Computed values

BLYP+D3 run on Zn₅MgS₆ (No. 156) finished: E_form = -1.2 eV atom⁻¹
GLLB-SC run on GaAgSeTe (No. 9) finished: average electron effective mass = 0.07 m₀
revPBE run on In₂Mg₄SbAs (No. 123), on the lattice of Li4In2SbAs (remark: doubtful) finished: density of electronic states g(E) within roughly 0.2 eV on either side of the Fermi level = 0.468 states/eV per atom
EAM (force field) run on AlCu₇ (No. 166), -2.4% biaxial strain in the (11-20) plane finished: average volume per atom = 12 Å³ per atom
BLYP run on NbZrSiGe (No. 47) (remark: doubtful: it includes the strain energy of another functional's geometry) finished: E_form = -0.2 eV atom⁻¹
r2SCAN run on W₃TaS₄Se₄ (No. 156) (remark: doubtful) finished: density of electronic states g(E) within roughly 0.4 eV on either side of the Fermi level = 0.181 states/eV per atom
WC run on Ga₂InScO₆ (No. 146) finished: theoretical lowest direct band-gap energy E_dir = 2.946 eV
GLLB-SC run on Mg5Cd3S8 (P-4) finished: theoretical lowest direct band-gap energy E_dir = 4.536 eV
PBEsol run on InGaYN₃ (No. 8) finished: mean distance between the indium site and the 4 closest atoms = 2.137 Å
PET-OMAD-S (machine-learned potential) run on Sn₃STe₂ (No. 164) finished: C44 = 44.64 GPa
HSEsol run on 2H-copper scandium oxide finished: theoretical band gap = 3.7 eV; vs lab value: CuScO2 (3-layer polytype, R-3m): optical gap = 3.88 eV (powder, UV-vis absorption spectra)
rev-vdW-DF2 run on MoReSe₄ (No. 11) (remark: doubtful: it includes the strain energy of another functional's geometry) finished: E_form = -0.4 eV atom⁻¹
r2SCAN run on TlSr₂AsI₂ (No. 187) finished: E_form = -1.4 eV atom⁻¹
PBEsol run on Al₂GaSb₃ (No. 119) finished: theoretical band gap = 0.7 eV
revPBE run on B20 manganese silicide (No. 198) finished: density of electronic states g(E) within roughly 0.2 eV on either side of the Fermi level = 0.593 states/eV per atom, spin polarisation in the vicinity of the Fermi level = -56.50 %, largest atomic spin magnetic moment = 1.012 μ_B; vs lab value: ordered moment = 0.4 μB (B20, for Mn, approximate, helical ordered state)
GW (G0W0@LDA) run on CuAu-ordered GaInP₂ (No. 115) finished: theoretical lowest direct band-gap energy E_dir = 1.509 eV; vs lab value: Ga0.5In0.5P (alloy, F-43m): band gap = 1.9 eV (298 K, direct, random alloy (disordered Ga/In))
PBE run on Cu₂CaSrO₄ (No. 139), -1% biaxial strain in the (001) plane finished: unit-cell parameter a = 5.484 Å, c-axis lattice parameter = 6.725 Å, mass density = 5.236 g/cm3, mean NN distance = 2.096 Å, smallest first-neighbour distance of oxygen = 1.939 Å, maximum first-shell O–neighbour separation r_max = 1.939 Å
r2SCAN run on ZrTi2N2O (I4mm), +0.5% biaxial strain in the (100) plane finished: theoretical band gap = 0.0 eV
PBEsol run on TaNbO5 (Pmn21) finished: average volume per atom = 14 Å³ per atom
GFN1-xTB (tight binding) run on hcp elemental tin (No. 194) finished: Debye temperature derived from elastic moduli = 297.2 K; vs lab value: Sn (white, I41/amd): Debye temperature = 189 K
r2SCAN run on Pb4Sb2S5Te2 (R-3m) finished: hole effective mass (harmonic mean over directions) = 0.140 m₀
PBEsol run on Pd2CuSn (P3m1), at 8 GPa finished: density of electronic states g(E) within roughly 0.4 eV on either side of the Fermi level = 0.495 states/eV per atom
revPBE+D3 run on Zn₂SSe (No. 115) finished: theoretical band gap = 2.0 eV
SevenNet-l3i5 (machine-learned potential) run on PdNi2Sn (Fm-3m) finished: E_form = -0.2 eV atom⁻¹
LAK run on copper silver sulfide (No. 129) (remark: doubtful) finished: density of electronic states g(E) within roughly 0.2 eV on either side of the Fermi level = 0.033 states/eV per atom
rev-vdW-DF2 run on NbTiN₂ (No. 123), +1% uniaxial strain along [110] finished: average volume per atom = 10 Å³ per atom
PBEsol run on Sr₂AsF (No. 123), -3% biaxial strain in the (001) plane (remark: doubtful) finished: E_strained − E_unstrained = 23.50 meV/atom
r2SCAN run on beta′-MgAg finished: density of electronic states g(E) within roughly 0.2 eV on either side of the Fermi level = 0.264 states/eV per atom, average Fermi velocity = 13.80 10⁵ m/s, isotropic shear modulus μ (Hill approximation) = 31.42 GPa, Young's modulus (Voigt–Reuss–Hill average) = 82.31 GPa, C11 = 89.76 GPa, C12 = 63.46 GPa; vs lab value: C11 = 87.2 GPa (beta', single crystal, 77 K), C12 = 56 GPa (B2, single crystal, 298 K)
PBEsol run on Ti₄TaC₅ (No. 166), -1.5% biaxial strain in the (0001) plane finished: unit-cell parameter a = 3.020 Å, c-axis lattice parameter = 37.70 Å, mass density = 7.235 g/cm3, mean NN distance = 2.142 Å, smallest first-neighbour distance of carbon = 2.129 Å, maximum first-shell C–neighbour separation r_max = 2.177 Å
MACE-MPA-0 (machine-learned potential) run on VTaBe₂C₂ (No. 187) finished: average volume per atom = 8 Å³ per atom
PBEsol run on wurtzite GaAs (P63mc), +0.75% uniaxial strain along [0001] finished: E_strained − E_unstrained = 0.555 meV/atom, uniaxial normal stress (compression negative) = 1.044 GPa
MACE-MPA-0 (machine-learned potential) run on Ba₂AsVO₆ (No. 38) finished: bulk modulus = 62 GPa